Simulation summary

Within DFT (r2SCAN), Al2Ti4HfC3 (R-3m) is found to have a unit-cell parameter a of 3.117 angstrom and a c of 48.99 angstrom. Within hybrid DFT (HSE06), tetragonal TiBaO3 is found to have a unit-cell parameter a of 3.957 angstrom and a c of 4.107 angstrom. Measurements on it find a = 3.99 Å. Within DFT (r2SCAN), Zn substituting for Al (next to 3 Al, 1 Hf and 12 Mn) in Al3Mn8Hf (P3m1) (1/9 substitution) (remark: doubtful: the cells may be in different spin or electronic states, so their differences needn't come from the stated change) is found to have a unit-cell parameter a of 5.047 angstrom, a c of 7.892 angstrom, a ⟨dNN⟩ (dopant site, 16-fold coordination) of 2.985 angstrom and a relative change in volume per atom of 4.128 %. Within DFT (r2SCAN), Hf8C5N3 (R-3m) is found to have a unit-cell parameter a of 6.506 angstrom and a c of 15.93 angstrom. Se substituting for O in rutile PbO2 (1/16 substitution) was studied in DFT (r2SCAN), where its unit-cell parameter a equals 5.101 angstrom, its c equals 3.452 angstrom, its ⟨dNN⟩ (dopant site, 3-fold coordination) equals 2.619 angstrom and its relative change in volume per atom equals 5.526 %. Within DFT (r2SCAN), Cd substituting for In (site 8 of 8) in ordered InAs0.625Sb0.375 (Pm) (1/16 substitution) is found to have a unit-cell parameter a of 6.262 angstrom, a cell length b of 4.425 angstrom, a c of 17.79 angstrom, a ⟨dNN⟩ (dopant site, 4-fold coordination) of 2.695 angstrom and a relative change in volume per atom of -0.360 %. Ca4LaB3O10 (Cm) was studied in hybrid DFT (HSE06), where its unit-cell parameter a equals 8.156 angstrom, its cell length b equals 16.08 angstrom and its c equals 3.633 angstrom. Measurements on it find a = 8.166, b = 16.076, c = 3.631 Å (295 K, powder XRD, on the paper's own axes). Pd substituting for Ni (site 3 of 3) in CrNi7 (P-6m2) (1 in 21) was studied in DFT (PBEsol), where its unit-cell parameter a equals 4.944 angstrom, its c equals 4.023 angstrom, its ⟨dNN⟩ (dopant site, 12-fold coordination) equals 2.516 angstrom and its relative change in volume per atom equals 1.962 %. Within hybrid DFT (HSE06), As substituting for Mg in MgC2 (P42/mnm) (1/16 substitution) is found to have a unit-cell parameter a of 3.953 angstrom, a c of 4.938 angstrom and a relative change in volume per atom of 1.060 %. Within DFT (r2SCAN), W substituting for Mo (site 2 of 3) in RhIr4Mo5 (P4/mmm) (10% W doping) is found to have a unit-cell parameter a of 2.750 angstrom, a c of 19.47 angstrom, a ⟨dNN⟩ (dopant site, 12-fold coordination) of 2.752 angstrom and a relative change in volume per atom of 0.093 %. Within DFT (r2SCAN), BaYAgS2Se (Cmcm) is found to have a unit-cell parameter a of 4.155 angstrom, a cell length b of 13.99 angstrom and a c of 10.62 angstrom. Ag substituting for Pt in L12 SnPt3 (Pm-3m) (1/24 substitution) was studied in DFT (r2SCAN), where its unit-cell parameter a equals 4.030 angstrom, its ⟨dNN⟩ (dopant site, 12-fold coordination) equals 2.859 angstrom and its relative change in volume per atom equals 0.378 %. Within DFT (r2SCAN), ZnSnSb2 (I-42d) (remark: doubtful: the k-mesh, or the interpolation on it, may be too coarse) is found to have a unit-cell parameter a of 6.362 angstrom and a c of 12.50 angstrom. Measurements on ZnSnSb2 (I-42d) find a = 6.273, c = 12.546 Å (chalcopyrite, 298 K). Nb substituting for W in a sheet of WMoSSe3 (1 in 6) was studied in DFT (r2SCAN), where its unit-cell parameter a equals 3.295 angstrom, its cell length b equals 5.701 angstrom, its thickness between the outermost atoms equals 3.404 angstrom, its ⟨dNN⟩ (dopant site, 6-fold coordination) equals 2.555 angstrom and its relative change in area per atom equals 0.616 %. Pb substituting for Al (site 1 of 3) in Al4Ag3MgCa2 (C222) (1/12 substitution) was studied in DFT (PBEsol), where its unit-cell parameter a equals 5.931 angstrom, its cell length b equals 5.922 angstrom, its c equals 12.03 angstrom, its ⟨dNN⟩ (dopant site, 8-fold coordination) equals 2.912 angstrom and its relative change in volume per atom equals 2.097 %. Within DFT (r2SCAN), Zn substituting for Cu (next to 2 Cu and 10 Pt) in Pt2Cu (C2/m) (8.33% Zn) is found to have a unit-cell parameter a of 9.368 angstrom, a cell length b of 5.463 angstrom, a c of 6.683 angstrom, a ⟨dNN⟩ (dopant site, 12-fold coordination) of 2.734 angstrom and a relative change in volume per atom of 0.283 %.